DFT results

When Sm6O6TeS2 (P-31m) is calculated with PBEsol, the volume is 17.9 Å³ per atom. When tetragonal BaRhCoSn₂ (P4/nmm, #129) (at the lattice parameters of BaRhIrSn₂) is calculated with HISS (remark: doubtful), the density of states within about 0.2 eV of the Fermi level is 0.485 states/eV per atom. We ran SOGGA11 on tetragonal Al₄P₃Bi (I4̄2m, #121) (remark: doubtful) and found that its hole mass (harmonic mean over directions) is 0.263 m_e. We ran PBEsol+D3(BJ) on triclinic C₅₀H₅₆F₄N₄S₂ (P1̄, #2) (remark: doubtful) and found that its mean electron mass is 1.91 electron masses. When cubic Cs₂NaYbCl₆ (Fm3̄m, #225) (+2.4% (001) biaxial strain) is calculated with HSE06, the volume is 32.1 Å³ per atom. When scheelite-type YVO4 (I41/a) (-3% uniaxial strain along [001]) is calculated with PBEsol, the energy relative to the unstrained cell is 5.908 meV/atom and the uniaxial stress, positive in tension is -5.361 GPa. When orthorhombic Hf₂Mn₂N (Cmmm, #65) (at the lattice parameters of Hf₂Ti₂N) is calculated with optB86b-vdW, the density of states within about 0.2 eV of the Fermi level is 0.909 states/eV per atom, the spin polarisation near the Fermi level is -14.90 % and the largest spin moment on one atom is 2.918 μB. When 1T-SnSe2 (P-3m1) is calculated with LDA, the volume is 24.7 Å³ per atom. Measurements on it find a volume of 25.73 Å³/atom (diffraction). When monoclinic Rh₂Pt₄In₇Sn (Pm, #6) (uniaxially strained by +0.8% along [100]) is calculated with r²SCAN, the density of states within about 0.4 eV of the Fermi level is 0.472 states/eV per atom, the energy relative to the unstrained cell is 0.109 meV/atom and the uniaxial stress, positive in tension is 0.268 GPa. When FeRh2Ga3 (P4/mmm) is calculated with PBEsol (remark: without LO-TO splitting), the top optical phonon is 271 cm⁻¹. When triclinic InGaB₂As₄ (P1, #1) (+1.5% (001) biaxial strain) is calculated with WC, the calculated smallest direct gap is 0.214 eV. When ScCr2AlO6 (R3) is calculated with HSE06, the largest spin moment on one atom is 2.615 μB. When triclinic CuMnO₂ (P1̄, #2) (uniaxially strained by +0.5% along [100]) is calculated with PBEsol, the largest spin moment on one atom is 3.478 μB, the energy relative to the unstrained cell is 0.126 meV/atom and the uniaxial stress, positive in tension is 0.914 GPa. When unstrained CuMnO2 (triclinic low-temperature crednerite (C-1 setting), P-1) is measured, the ordered moment is 3.03 μB (for Mn, 4 K, neutron powder diffraction). We ran PBEsol on monoclinic W₄Ir₃RhCo₂ (C2, #5) and found that its volume is 13.9 Å³ per atom. When orthorhombic Hf₃NbC₃N (Amm2, #38) (at the lattice parameters of Hf₃ZrC₃N) is calculated with r²SCAN, the mean distance to the nearest neighbour is 2.280 Å and the mean distance from the Nb site to its 6 nearest neighbours is 2.298 Å. We ran PBEsol on RuCoSi (P4/nmm) (+3% biaxial strain in the (001) plane) and found that its density of states within about 0.2 eV of the Fermi level is 1.078 states/eV per atom, its spin polarisation near the Fermi level is 15.18 %, its largest spin moment on one atom is 0.556 μB and its mean in-plane stress, positive in tension is 9.452 GPa. When orthorhombic AgTiSnS₄ (Imma, #74) (uniaxially strained by +1% along [001]) is calculated with r²SCAN, the longest distance from Ag to its first shell of neighbours is 2.526 Å and the mean transverse strain is -0.411 %. When SrCaCu2F8 (I422) is calculated with r²SCAN, the net moment is 0.17 μB per atom. When tetragonal Ba₂Y₂Ge₂O (I4/mmm, #139) is calculated with HSE06 (remark: doubtful: it includes the strain energy of another functional's geometry), the energy of formation is -1.51 eV per atom. We ran HSE06 on BiInSe2 (R-3m) and found that its volume is 28.9 Å³ per atom. When monoclinic Zr₇TiSi₈ (Cm, #8) is calculated with r²SCAN, the volume is 17.3 Å³ per atom. We ran PET-OMat-S (machine-learned potential) on In3Ga2P2Bi3 (R3m) and found that its volume is 32.0 Å³ per atom. When orthorhombic Fe₃Pt₄Al (Pmmm, #47) is calculated with HSE06 (remark: doubtful: it includes the strain energy of another functional's geometry), the energy of formation is -0.69 eV per atom. When Ni6Pd2Sn3Sb (Pmm2) (+0.5% uniaxial strain along [001]) is calculated with HSE06, the volume is 16.0 Å³ per atom. When trigonal Al₄NP₂As (P3m1, #156) is calculated with MACE-MPA-0 (machine-learned potential), the volume is 18.7 Å³ per atom. We ran WC on orthorhombic iridium monosilicide and found that its density of states within about 0.2 eV of the Fermi level is 0.445 states/eV per atom. When orthorhombic Zn₄SSe₃ (Pmm2, #25) is calculated with r²SCAN, the calculated band gap is 1.98 eV. We ran PET-OMAD-S (machine-learned potential) on tetragonal dimolybdenum boride (I4/mcm, #140) (uniaxially strained by +0.5% along [001]) and found that its volume is 12.0 Å³ per atom. Experiment gives unstrained Mo2B (I4/mcm) a volume of 12.15 Å³/atom (diffraction). When Ca2CrVO6 (C2/m) (on the lattice of Ca2CrTaO6) is calculated with HSE06, the largest spin moment on one atom is 2.804 μB. When orthorhombic Li₂FeO₄ (Cmcm, #63) is calculated with PET-OMat-S (machine-learned potential) (remark: not the ground state), the lowest optical phonon at the zone centre (negative if imaginary) is 88.74 cm⁻¹. When orthorhombic Mn₄GaZn (Cmmm, #65) is calculated with PBEsol, the energy of formation is -0.09 eV per atom. We ran HSE06 on UCoGa5 (P4/mmm) (+3% uniaxial strain along [001]) (remark: without LO-TO splitting) and found that its top optical phonon is 261 cm⁻¹.